At (Cmce), sheet, 3 layers by HSE06+D3 -> calculated smallest direct gap 1.664 eV
gallium nitride (P4$_{2}$/mnm, No. 136), Al$_{Ga}$ center, 1 of 16 replaced by HSE -> calculated widest gap near the Fermi level 3.305 eV, calculated gap between filled and empty levels 3.305 eV [experiment: undoped GaN (wurtzite, P63mc): band gap = 3.3 eV]
K2HOBr (P21/m) by HISS -> calculated smallest direct gap 5.799 eV
Br$_{2}$PdSe$_{6}$ (P-1, No. 2), S$_{Br}$ center, 1 of 6 replaced by DFT-LDA (remark: doubtful: the moment doesn't fit the electron count, so bands are partly filled on this k-mesh) -> net spin moment of the cell 0.551 μB, largest spin moment on one atom 0.199 μB
NiPdSi$_{2}$ (P4mm, No. 99) by RPA@r2SCAN -> energy of mixing from NiSi and PdSi in the Pmmn structure 39.56 meV/atom
AlErNi (P-62m, No. 189) by HSE03 -> density of states within about 0.2 eV of the Fermi level 0.625 states/eV per atom, spin polarisation near the Fermi level 1.87 %, largest spin moment on one atom 3.036 μB
InSiTe$_{3}$ (C2/m, No. 12), two-dimensional (2D) nanosheet, 2 ML by HISS -> ionization potential 5.89 eV
Cd$_{2}$HgTe$_{3}$ (010) surface (Pmn2$_{1}$, No. 31), 13.8 Å slab by mBEEF -> ionization potential 5.60 eV
In$_{2}$IrZn (11-20) surface (P6$_{3}$/mmc, No. 194), 11.1 Å slab by BEEF-vdW -> density of states within about 0.2 eV of the Fermi level 0.400 states/eV per atom
YScIrZn, (110) film, about 10 Å thick, with Lu for the outermost Sc by HSE -> work function 3.36 eV
CaN$_{2}$Sn (R-3m, No. 166) by DD-r2SCANH -> calculated widest gap near the Fermi level 3.033 eV, calculated gap between filled and empty levels 3.033 eV [experiment: band gap = 2.3 eV (UV-vis diffuse reflectance)]
Br$_{2}$Cl$_{4}$Cs$_{2}$Zr (C2/m, No. 12) by DFT-LDA (remark: doubtful: it includes the strain energy of another functional's geometry) -> formation energy -2.16 eV/atom
Ga2Al3 (R-3m), (10-11) surface, 10.0 Å film by vdW-DF-C09 -> work function 4.11 eV
NaCd2InS4 (I-42m) by HSE -> volume 26.1 Å³/atom
AsPU (100) surface (P4/nmm, No. 129), 3.8 Å slab by GGA-PBEsol -> electron affinity 4.98 eV
CdMg$_{2}$O$_{5}$Zn$_{2}$ (Imm2, No. 44), Cu$_{Zn}$ center (site 1 of 2), 1 of 10 replaced by r2SCAN+rVV10 -> net spin moment of the cell 1 μB, largest spin moment on one atom 0.677 μB